Simulation summary

## Sr2Ca3Ir2 (C2/m)
optB86b-vdW results
density of states within about 0.2 eV of the Fermi energy: 0.486 states/eV per atom

## MoNi2Ga (P4/mmm)
PET-OMat-S (machine-learned potential) results
Voigt–Reuss–Hill shear modulus: 78.94 GPa
E_VRH: 208.1 GPa
single-crystal elastic constant C11: 303.2 GPa
single-crystal elastic constant C12: 116.8 GPa
single-crystal elastic constant C13: 160.4 GPa
single-crystal elastic constant C33: 234.8 GPa

## TiCo2PdSi5 (P3m1)
PET-OMat-S (machine-learned potential) results
E_form: -0.46 eV atom⁻¹

## Sc2TlSe (R3m)
PET-MAD-S 1.6 (machine-learned potential) results
Voigt–Reuss–Hill shear modulus: 36.56 GPa
E_VRH: 93.70 GPa
single-crystal elastic constant C11: 107.5 GPa
single-crystal elastic constant C12: 41.14 GPa
single-crystal elastic constant C13: 55.68 GPa
single-crystal elastic constant C33: 130.4 GPa

## Sr2HfPtO6 (Fm-3m), at 2.5 GPa
HSE06 results
volume: 12.8 Å3/atom

## Ta2VCo3 (P6_3/mmc)
MACE-MPA-0 (machine-learned potential) results
Voigt–Reuss–Hill shear modulus: 80.74 GPa
E_VRH: 215.1 GPa
single-crystal elastic constant C11: 350.2 GPa
single-crystal elastic constant C12: 152.9 GPa
single-crystal elastic constant C13: 143.7 GPa
single-crystal elastic constant C33: 343.7 GPa

## OsCl2F6 (R-3)
HSE12 results
maximum site-projected spin moment: 2.279 μB

## LuAlB2O6 (R-3)
r2SCAN results
incompressibility: 191 GPa

## Fe5CoNi (R3m)
r2SCAN results
net magnetization: 2.36 μB per atom

## Pb2ZnTe3 (Immm)
SevenNet-0 (machine-learned potential) results
lowest ω_opt(Γ) (< 0 if imaginary): -83.20 cm^-1

## RuRh2Al3 (P4/mmm)
r2SCAN results
E_form: -1.06 eV atom⁻¹

## Gd2PdAl4Si2 (I4/mmm)
PET-OMat-S (machine-learned potential) results
volume: 19.2 Å3/atom

## Cu4Ga2N (I41/amd)
PBEsol results
E_form: 0.16 eV atom⁻¹

## TiPdPb (F-43m)
MACE-MPA-0 (machine-learned potential) results
Voigt–Reuss–Hill shear modulus: 25.10 GPa
E_VRH: 68.64 GPa
single-crystal elastic constant C11: 109.0 GPa
single-crystal elastic constant C12: 74.71 GPa
single-crystal elastic constant C44: 32.44 GPa
Voigt-Reuss-Hill Poisson ratio ν_VRH: 0.367

## TiZnCd2 (P4/mmm)
TM results
density of states within about 0.2 eV of the Fermi energy: 0.876 states/eV per atom
avg. Fermi velocity vF: 3.345 10⁵ m/s

## TlAsP2O6 (P21)
PBEsol results
mass per unit volume: 4.181 g/cm³
nearest-neighbor distance averaged over all atoms: 1.670 Å
cell parameter a: 5.107 Å
lattice constant b: 7.297 Å
unit cell dimension c: 9.381 Å
β angle of the conventional unit cell: 96.59 °

## C40 tantalum disilicide, +0.75% biaxial strain in the (0001) plane
r2SCAN results
volume: 14.6 Å3/atom
measured: unstrained TaSi2 (P6422): volume = 14.47 Å³/atom (diffraction)

## Hf3TiO8 (Pmmm), at 4.5 GPa
PET-OMAD-S (machine-learned potential) results
volume: 10.1 Å3/atom

## Pd4FeNi4 (I4/mmm)
HSE12s results
density of states within about 0.2 eV of the Fermi energy: 0.254 states/eV per atom
near-EF spin polarization: -20.07 %
maximum site-projected spin moment: 3.666 μB

## Zn2PN3 (Cmce)
r2SCAN results
mass per unit volume: 5.602 g/cm³
nearest-neighbor distance averaged over all atoms: 1.750 Å
cell parameter a: 5.190 Å
lattice constant b: 9.467 Å
unit cell dimension c: 9.833 Å
average first-shell bond length around the Zn site: 2.325 Å

## Cu3Sn (P63/mmc), +1.2% biaxial strain in the (11-20) plane
PBEsol results
ΔE vs. the undeformed cell: 1.473 meV per atom
mean in-plane normal stress in the tension-positive convention: 1.549 GPa

## CaNi3Si2 (P6/mmm), -1% biaxial strain in the (10-10) plane
r2SCAN results
density of states within about 0.2 eV of the Fermi energy: 0.589 states/eV per atom
ΔE vs. the undeformed cell: 2.627 meV per atom
mean in-plane normal stress in the tension-positive convention: -3.001 GPa

## Sc3Fe2RuSi3 (Amm2), -1.2% biaxial strain in the (001) plane
PBEsol results
net magnetization: 0.06 μB per atom

## Pt5Ga3 (Pbam), -1% uniaxial strain along [001]
PET-MAD-S 1.6 (machine-learned potential) results
ΔE vs. the undeformed cell: 0.431 meV per atom
σ_uniaxial (tensile > 0): -0.911 GPa